First-principles data

Formula, Space group, Case, experiment, Method, Remark, Calculated band gap [eV]
CdHgSeTe, Pmm2, +5.4% shear strain between [001] and [010], -, HSE06, "doubtful: the step to a band edge, which was taken from another method's bands, may not hold here", 0.18
ordered Hf₀.₅Zr₀.₅N, "P6̄m2, hexagonal", "+2.25% biaxial strain in the (10-10) plane, other dimensions held", -, vdW-DF-C09, -, 0.00
ordered Mg₀.₅Zn₀.₅O, "C2/m, monoclinic", -, "Mg0.5Zn0.5O (alloy, P63mc): band gap = 4.5 eV (film)", mBJ, -, 4.09
Ge₅Si, "Imm2, orthorhombic", "+1% biaxial strain in the (001) plane, other dimensions held", -, PBEsol, -, 0.18
Mg2GeSiN4, P21, -, -, revTPSS, -, 3.63
GeTiSe4, Cmmm, -, -, BLYP, -, 0.00
ordered RuNiSi₀.₅Ge₀.₅, "P3m1, trigonal", -, -, PBE, -, 0.00
lithium sulphate, "Fddd, orthorhombic", -, -, r2SCAN, -, 7.00